half-Heusler ScNiSb (F-43m): theory against experiment

### Lattice thermal conductivity at 300 K
| source | value | notes |
|---|---|---|
| PET-OMAD-S (machine-learned potential) | 13.1 W/(m K) | calculated |
| Boltzmann equation in the hybrid HSE06 | 14.4 W/(m K) | calculated |
| Boltzmann equation in r2SCAN | 14.38 W/(m K) | calculated |
| PET-OMat-S+D3(BJ) (machine-learned potential) | 15.8 W/(m K) | calculated |
| r2SCAN | 14 W/(m K) | calculated |
| PBEsol | 15.19 W/(m K) | calculated |
| PET-OMAD-S+D3(BJ) (machine-learned potential) | 15.6 W/(m K) | calculated |
| PET-OMat-S (machine-learned potential) | 12.45 W/(m K) | calculated |
| expt. | 8.1 W/(m K) | thermal conductivity, 295 K, measured total |

### Lattice constant a
| source | value | notes |
|---|---|---|
| PBEsol | 6.036 Å | calculated |
| PBE | 6.119 Å | calculated |
| r2SCAN | 6.084 Å | calculated |
| LDA | 5.981 Å | calculated |
| expt. | 6.076 Å | half-Heusler, MgAgAs type, 300 K, powder X-ray diffraction |
| expt. | 6.07 Å | X-ray diffraction |
| expt. | 6.065 Å | MgAgAs type (half-Heusler) |

### Band gap
| source | value | notes |
|---|---|---|
| r2SCAN | 0.36 eV | calculated |
| mBJ | 0.27 eV | calculated |
| GW (G₀W₀@PBE) | 0.66 eV | calculated |
| MS2 | 0.26 eV | calculated |
| GW (G₀W₀@PBEsol) | 0.62 eV | calculated |
| LAK | 0.44 eV | calculated |
| BLYP | 0.31 eV | calculated |
| PBE0 | 1.02 eV | calculated |
| rev-vdW-DF2 | 0.25 eV | calculated |
| revPBE | 0.31 eV | calculated |
| PBE | 0.28 eV | calculated |
| HSE06 | 0.40 eV | calculated |
| PBEsol+DMFT | 0.20 eV | calculated |
| PBEsol | 0.26 eV | calculated |
| expt. | 0.38 eV | Arrhenius fit of resistivity |